Calculated properties

1. LiGeP in P6_3mc, hexagonal: r²SCAN+rVV10 net spin moment 0.00 Bohr magnetons per atom
2. ThPb in P2_13, cubic: r2SCAN net spin moment 0.20 Bohr magnetons per atom
3. Sr(N3)2 in I422, tetragonal: r2SCAN net spin moment 0.00 Bohr magnetons per atom
4. AgHgSCl in P21/m: r2SCAN net spin moment 0.00 Bohr magnetons per atom
5. Cs3Cu3As2 in R-3m, rhombohedral: PBE net spin moment 0.00 Bohr magnetons per atom
6. LiMgP in P4/nmm, tetragonal: LAK net spin moment 0.00 Bohr magnetons per atom
7. Sr2PBr in R-3m: HSEsol net spin moment 0.00 Bohr magnetons per atom
8. CuZn2AlSe4 in P-42c, tetragonal: r²SCAN+rVV10 net spin moment 0.00 Bohr magnetons per atom
9. EuPtGe3 in I4mm, tetragonal: PBE net spin moment 0.00 Bohr magnetons per atom; vs measured: saturation moment per atom = 1.3 μB (BaNiSn3-type tetragonal, single crystal, in a saturating field, 1.85 K, magnetisation)
10. TiFeRu4Al2 in I41/amd: r2SCAN net spin moment 0.00 Bohr magnetons per atom
11. KMn2AsS in Cmmm, orthorhombic: r2SCAN net spin moment 0.00 Bohr magnetons per atom
12. Cr7V3O16 in P1: r²SCAN+U (remark: the magnetic order is undecided) net spin moment 0.27 Bohr magnetons per atom